DFT-r2SCAN gives Ir$_2$Sr$_2$Zn (space group Immm) a cell volume per atom of 22.8 Å³/atom.

DFT-r2SCAN gives Ag$_3$O (space group P$\bar{3}$1m) a cell volume per atom of 15.3 Å³/atom. As measured, it has a volume of 15.16 Å³/atom (diffraction).

r²SCANh predicts that CuInSeS (space group I212121) has a cell volume per atom of 22.8 Å³/atom.

DFT-HSE06 gives HfNa$_3$NbO$_{12}$Si$_3$ (space group Cc) a cell volume per atom of 13.1 Å³/atom.

r²SCAN+rVV10 predicts that Ag$_2$Se$_4$SiSr (space group I222) has a cell volume per atom of 24.6 Å³/atom.

DFT-r2SCAN gives HfNi$_4$Pd (space group F$\bar{4}$3m) a cell volume per atom of 12.6 Å³/atom.

DFT-r2SCAN predicts that LiMn2Al8 (space group Cm) has a cell volume per atom of 14.8 Å³/atom.

DFT-r2SCAN predicts that PtSnTe (space group P2$_1$3) has a cell volume per atom of 23.4 Å³/atom.